VTi₂ZrC₄ (space group Pmmm, No. 47)
functional: PBE
longest Ti–X distance (X = first-shell neighbor): 2.226 Å

AlRuBi₂O₆ (space group P4/mmm, No. 123), external pressure of 8 GPa
functional: HSEsol
largest on-site spin moment: 0.705 μB

Al2Nb (space group P6/mmm)
functional: SevenNet-l3i5 (machine-learned potential)
lowest optical phonon frequency at Γ (imaginary shown as negative): 163.9 cm⁻¹

CoFeB₂ (space group P2₁/m, No. 11), uniaxial [010] strain of +1.5%, laterally clamped
functional: PBE
net spin moment: 0.27 μ_B/atom

hcp Zr
functional: PBE
lattice parameter a: 3.231 Å
unit cell dimension c: 5.179 Å
crystal density: 6.471 g/cm³
average distance from each atom to its closest neighbor: 3.191 Å
shortest center-to-vertex distance in the Zr coordination polyhedron: 3.191 Å
longest Zr–X distance (X = first-shell neighbor): 3.231 Å
measured: a = 3.231 Å (α, hP2), density = 6.506 g/cm³ (at STP)

VSi₃C₄ (space group P3m1, No. 156)
functional: GFN1-xTB (tight binding)
mean atomic volume: 11.1 Å³ per atom

rutile FeF₂, -0.5% strain applied along the [001] axis
functional: SevenNet-0 (machine-learned potential)
lowest optical phonon frequency at Γ (imaginary shown as negative): 78.24 cm⁻¹

orthorhombic SrSnO3 (space group Pnma), +1% uniaxial strain along [010]
functional: revPBE+D3(BJ)
direction-averaged hole mass m_h (harmonic mean): 2.217 mₑ

ZrOHCl (space group Pmm2, No. 25), +0.8% (001) biaxial strain
functional: PBE
lattice parameter a: 3.114 Å
cell length b: 3.353 Å
unit cell dimension c: 5.554 Å
crystal density: 4.115 g/cm³
average distance from each atom to its closest neighbor: 1.706 Å
out-of-plane strain ε_⊥ for the (001) orientation: -0.420 %

Sr6CN2Te (space group P4/mmm)
functional: PBEsol
mean atomic volume: 25.3 Å³ per atom

hcp Ir (space group P6₃/mmc, No. 194), -1% (0001) biaxial strain
functional: r2SCAN
electronic density of states near the Fermi level (within about 0.2 eV): 1.118 states/eV per atom
E_strain: 6.106 meV per atom
average in-plane stress (tensile positive): -6.790 GPa

FeSc₂CaO₆ (space group R-3, No. 148)
functional: MACE-MPA-0 (machine-learned potential)
mean atomic volume: 12.8 Å³ per atom

NbS₂, isolated sheet, lattice fixed to that of MoS₂
functional: GFN1-xTB (tight binding)
remark: doubtful
electronic density of states near the Fermi level (within about 0.4 eV): 0.993 states/eV per atom

SnS₂, isolated sheet, lattice fixed to that of PtS₂
functional: rev-vdW-DF2
ionization potential (IP): 6.52 eV

AlCuCoTi (space group P4mm, No. 99)
functional: PBEsol
(ρλ)_ab: 9.575 10⁻¹⁶ Ω m²
product of resistivity and electron mean free path along the c direction: 15.29 10⁻¹⁶ Ω m²

Ti3W3Al2C4 (space group P-3m1), -0.75% biaxial strain in the (10-10) plane
functional: PBE
electronic density of states near the Fermi level (within about 0.4 eV): 0.351 states/eV per atom
E_strain: 1.830 meV per atom
average in-plane stress (tensile positive): -3.248 GPa

MgZnSc4O8 (space group F-43m)
functional: PBEsol
direction-averaged hole mass m_h (harmonic mean): 1.062 mₑ

WVS2Se2, sheet
functional: PET-OMat-S (machine-learned potential)
E_form: -0.75 eV per atom

VTiHf₂O₈ (space group P2, No. 3), +1.2% strain applied along the [010] axis
functional: PBEsol
lattice parameter a: 5.411 Å
cell length b: 5.528 Å
unit cell dimension c: 5.649 Å
crystal density: 6.516 g/cm³
average distance from each atom to its closest neighbor: 1.937 Å
shortest center-to-vertex distance in the Hf coordination polyhedron: 2.036 Å

AlGaScN₃ (space group Imm2, No. 44), -1% (001) biaxial strain
functional: PBE
lowest optical phonon frequency at Γ (imaginary shown as negative): 153.4 cm⁻¹
⟨ε_∞⟩: 7.946
direction-averaged n(0): 2.819

wurtzite GaAs (space group P63mc)
functional: LDA
Voigt–Reuss–Hill shear modulus: 45.17 GPa
Hill Young's modulus E_H: 112.3 GPa
C11: 139.7 GPa
C12: 47.20 GPa
C13: 30.39 GPa
measured: GaAs (F-43m): shear modulus = 46.6 GPa; GaAs (zincblende, F-43m): Young's modulus = 120 GPa

ZnMgAsI (space group P3m1, No. 156)
functional: PBE+D3
direction-averaged hole mass m_h (harmonic mean): 0.385 mₑ

NbP2 (space group I4/mmm)
functional: r2SCAN
elastic Debye temperature θ_D: 574.0 K

CuInGeS4 (space group I-4), -1.2% biaxial strain in the (001) plane
functional: LDA
direction-averaged hole mass m_h (harmonic mean): 0.388 mₑ
E_strain: 0.879 meV per atom
average in-plane stress (tensile positive): -0.564 GPa